Within GGA-PBEsol, trigonal As2 Ca1 Ga1 Li1 (P3m1) is found to have an a of 4.173 Å, a cell length c of 6.968 Å, a volumetric mass density of 4.213 g/cm³, a mean nearest-neighbor separation of 2.574 Å and a shortest interatomic contact of 2.430 Å.
an orthorhombic Co1 Ni1 Pd2(110) slab (Pmmm) (6.4 Å slab) was studied in GGA-PBEsol, where its mean nearest-neighbor separation equals 2.546 Å, its slab thickness between the outermost nuclei equals 4.298 Å and its shortest interatomic contact equals 2.530 Å.
Within rigid-ion Morse (force field), rhombohedral O6 Si1 Sn1 Zn2 (R-3) is found to have a bulk elastic modulus of 122 GPa.
The (11-20) surface of TaWMo (P3m1) (4.5 Å film) was studied in GGA-PBE, where its E_surf equals 2.86 J m-2.
Within GGA-PBEsol, HfTaNb4N6 (Amm2) is found to have a density of electronic states g(E) within roughly 0.4 eV on either side of the Fermi level of 0.279 states/eV per atom.
Ni was studied in revPBE, where its density of electronic states g(E) within roughly 0.4 eV on either side of the Fermi level equals 1.516 states/eV per atom, its electron spin polarization in an energy window around EF equals -71.90 % and its maximum site-projected spin moment equals 0.667 μ_B. Measurements on it find an ordered moment of 0.6 μB (fcc, for Ni, 0 K, neutron diffraction).
a rhombohedral Cu1 In1 Se2(11-20) slab (R3m) (6.1 Å slab) was studied in GGA-PBEsol, where its ionisation energy equals 4.86 eV. Experimentally, Cu1 In1 Se2 (I-42d) has an ionisation energy of 5.65 eV (single crystal, (011) face, photoelectron spectroscopy).
Within WC, the (100) surface of TiO2-II (Pbcn) (11.3 Å film) is found to have a calculated band gap of 2.50 eV. When TiO2 (Pbcn) is measured, the band gap is 3.18 eV (powder, nanostructure, valence-loss EELS and UV-VIS diffuse reflectance).
Within HSEsol, BaCaZnN2 (Cmcm) is found to have a calculated band gap of 1.53 eV.
a trigonal C1 Ge1 Si2(11-20) slab (P3m1) (5.2 Å slab) was studied in GGA-PBEsol, where its mean nearest-neighbor separation equals 2.054 Å, its slab thickness between the outermost nuclei equals 4.656 Å and its shortest interatomic contact equals 1.792 Å.
Within PBE0, a neutral scandium-on-indium antisite in rhombohedral ordered Sc0.5In0.5N (R-3m) (28-atom simulation cell) is found to have a calculated largest spacing between adjacent energy levels near the Fermi level of 3.607 eV and a calculated energy separation between the highest filled and lowest empty states of 3.607 eV.
Substitutional zirconium on the niobium site in cubic Nb3Sn (with 16.7% zirconium) was studied in optB88-vdW (remark: doubtful: the average over energy may be far from the value at the Fermi level itself, and can even change the other way), where its density of electronic states g(E) within roughly 0.4 eV on either side of the Fermi level equals 1.279 states/eV per atom.
Within PET-MAD-S 1.6 (machine-learned potential), a neutral vacancy on the titanium sublattice (site 1 of 3) in orthorhombic Mo1 Si4 Ti3 (Pmmm) (-1.5% biaxial strain in the (010) plane of the ordered structure, 32-atom supercell, referenced to the pure elements) is found to have an energy of formation of 1.54 eV.
Substitutional lead on the gallium site (site 1 of 2) in trigonal ordered Ga0.5Al0.5N (P3m1) (substituted fraction x = 1/8) was studied in GGA-PBEsol, where its substitutional energy equals 4.75 eV.
a wurtzite-derived ZnSiN2(100) slab (7.9 Å slab) was studied in MACE-MPA-0+D3(BJ) (machine-learned potential), where its E_surf equals 2.33 J m-2.
Within PW91, tetragonal ordered Mg0.5Zn0.5O (P4/mmm) (remark: doubtful: it includes the strain energy of another functional's geometry) is found to have an energy relative to the composition-weighted average of MgO and ZnO in their Fm-3m forms of -7.225 meV per atom.
A neutral platinum-on-selenium antisite (next to 3 Pt) in trigonal Pt1 S2 Se2 Sn1 (P3m1) (relative to the pure elements, supercell of 24 atoms) was studied in rev-vdW-DF2, where its energy of formation equals 1.01 eV.
Within MACE-MPA-0 (machine-learned potential), rhombohedral Li1 Na1 O6 Ta2 (R3) is found to have an arithmetic mean of the Voigt and Reuss shear moduli of 36.39 GPa, an isotropic Young's modulus in the Voigt–Reuss–Hill (VRH) scheme of 93.25 GPa, a single-crystal elastic constant C11 of 200.7 GPa, a single-crystal elastic constant C12 of 90.25 GPa, a single-crystal elastic constant C13 of 18.81 GPa and a single-crystal elastic constant C33 of 80.12 GPa.
Substitutional phosphorus on the selenium site in trigonal Hf1 Se2 (P-3m1) (-1.5% (0001) epitaxial strain, dopant fraction 1/18) was studied in PBE+D3(BJ), where its calculated energy separation between the highest filled and lowest empty states equals 0.000 eV.
cubic In3 N4 Y1 (Pm-3m) was studied in r²SCAN, where its density of electronic states g(E) within roughly 0.4 eV on either side of the Fermi level equals 0.015 states/eV per atom.
Substitutional selenium on the tellurium site in cubic S3 Te1 (Im-3m) (substituted fraction x = 1/8) was studied in GGA-PBE, where its substitutional energy equals -0.02 eV.
Substitutional lithium on the magnesium site (13-fold site) in monoclinic Al1 Mg1 (P2/m) (with 8.33% lithium) was studied in r²SCAN, where its density of electronic states g(E) within roughly 0.4 eV on either side of the Fermi level equals 0.374 states/eV per atom.
Within revTPSS, monoclinic As1 Ga4 In4 P7 (Pm) (remark: doubtful: it includes the strain energy of another functional's geometry) is found to have an E_form of -0.24 eV atom⁻¹.
Substitutional germanium on the boron site in tetragonal B1 In1 P2 (P-4m2) (substituted fraction x = 1/8) was studied in GGA-PBE, where its substitutional energy equals -0.13 eV.
a tetragonal TlInSe2(101) slab (7.8 Å slab) was studied in LDA, where its EA equals 3.77 eV.
a cubic Mn1 S2(001) slab (Pa-3) (10.9 Å slab) was studied in r²SCAN (remark: doubtful: it includes the strain energy of another functional's geometry), where its E_surf equals 0.60 J m-2.
monoclinic In1 Mg1 O5 P1 (P21/c) was studied in r²SCAN, where its mh* (harmonic average over directions) equals 4.203 m_e.
a tetragonal Ga1 Ge1 Mn1(001) slab (P4/nmm) (11.7 Å slab) was studied in GGA-PBE, where its mean nearest-neighbor separation equals 2.601 Å, its slab thickness between the outermost nuclei equals 9.748 Å and its shortest interatomic contact equals 2.534 Å.
Substitutional oxygen on the nitrogen site (site 1 of 2) in monoclinic C1 N2 Ta3 (Cm) (substituted fraction x = 1/12) was studied in SevenNet-l3i5 (machine-learned potential), where its substitutional energy equals -1.01 eV.
An ultrathin sheet of α-GeS (1L) was studied in HSE06@PBE, where its EA equals 3.04 eV. In the lab, GeS (Pnma) shows an electron affinity of 4.11 eV (photoemission ionisation energy minus band gap).
Within PET-OMat-S+D3(BJ) (machine-learned potential), InAlPAs (P3m1) is found to have a volume per atom of 24.1 Å^3/atom.
a rhombohedral ordered Sc0.5Al0.5N(11-20) slab (R3m) (9.8 Å slab) was studied in r²SCAN, where its ionisation energy equals 4.32 eV.